{"formula": "tetragonal Cd2SnTe3", "sg": "I4/mmm, no. 139", "xc": "PBE", "a [Å]": 4.384, "c-axis length [Å]": 18.54, "mass density [g/cm3]": 6.769, "mean distance to the closest neighbouring atom [Å]": 3.063, "minimum nearest-neighbour distance [Å]": 3.044}
{"formula": "manganese(II) oxide", "case": "(001)-cut slab, about 11 Å thick, with copper in place of the outermost manganese", "xc": "LDA", "electron work function [eV]": 4.89}
{"formula": "trigonal Sn3TiS4Se4", "sg": "P3m1, no. 156", "case": "Al_Sn (next to 6 Se), 1 of 9 replaced", "xc": "PET-OMAD-S+D3(BJ) (machine-learned potential)", "ΔE_sub [eV]": -0.64}
{"formula": "4H-germanium(0001) slab", "case": "hydrogen-terminated film, 19.7 Å thick", "xc": "PBEsol", "slab thickness between the outermost non-H nuclei [Å]": 17.11, "smallest separation between two non-hydrogen atoms [Å]": 2.442}
{"formula": "tetragonal Cd2Ru2LaB", "sg": "P4/mmm, no. 123", "case": "Ir_Ru, 1 of 8 replaced", "xc": "PBEsol", "density of states within about 0.4 eV of the Fermi energy [states/eV per atom]": 0.610}
{"formula": "monoclinic GeSi3C3Sn(010) slab", "sg": "Cm, no. 8", "case": "film thickness 10.3 Å", "xc": "PBE", "remark": "doubtful: it includes the strain energy of another functional's geometry", "surface formation energy [J m⁻²]": 1.68}
{"formula": "PdNi4", "sg": "C2/m", "case": "(100) surface, 10.8 Å film", "xc": "r2SCAN", "density of states within about 0.2 eV of the Fermi energy [states/eV per atom]": 1.034, "spin polarisation in the vicinity of the Fermi level [%]": -72.69, "maximum atom-resolved spin moment [μB]": 0.887}
{"formula": "SiGe", "sg": "P3m1", "xc": "PBE+rVV10L", "remark": "doubtful: it includes the strain energy of another functional's geometry", "formation energy from the elements [eV/atom]": 0.03}
{"formula": "monoclinic PdPt3Si4", "sg": "Pm, no. 6", "case": "Ni_Pt (site 2 of 3), 1 of 12 replaced", "xc": "r2SCAN", "remark": "doubtful: it includes the strain energy of another functional's geometry", "ΔE_sub [eV]": 0.45}
{"formula": "tetragonal dinickel boride(101) slab", "sg": "I4/mcm, no. 140", "case": "film thickness 4.9 Å", "xc": "LDA", "electron work function [eV]": 5.18}
{"formula": "orthorhombic AlGaTi2", "sg": "Pmmm, no. 47", "xc": "PBE", "remark": "without LO-TO splitting", "highest-frequency Γ mode without LO–TO splitting [cm⁻¹]": 308}
{"formula": "tetragonal Ni2CoSi6(100) slab", "sg": "I4/mmm, no. 139", "case": "film thickness 5.7 Å", "xc": "PBEsol", "surface formation energy [J m⁻²]": 1.76}
{"formula": "orthorhombic tantala(010) slab", "sg": "Cmmm, no. 65", "case": "film thickness 19.5 Å", "observed": "Ta2O5 (phase not stated): electron affinity = 3.3 eV", "xc": "PBE", "conduction band minimum below the vacuum level [eV]": 4.45}
{"formula": "orthorhombic NbTa2CN2", "sg": "Amm2, no. 38", "xc": "PBE", "alloy formation enthalpy from the Amm2 parent compounds Ta3CN2 and Nb3CN2 [meV/atom]": -12.29}
{"formula": "hexagonal vanadium nitride", "sg": "P63mc, no. 186", "observed": "VN (Fm-3m): volume = 8.82 Å³/atom (293 K, diffraction)", "xc": "PET-OMat-S (machine-learned potential)", "average volume per atom [Å3/atom]": 10.9}
{"formula": "orthorhombic zinc metatitanate", "sg": "Pna21, no. 33", "xc": "r2SCAN", "remark": "doubtful", "hole eff. mass (directional harmonic avg.) [mₑ]": 3.469}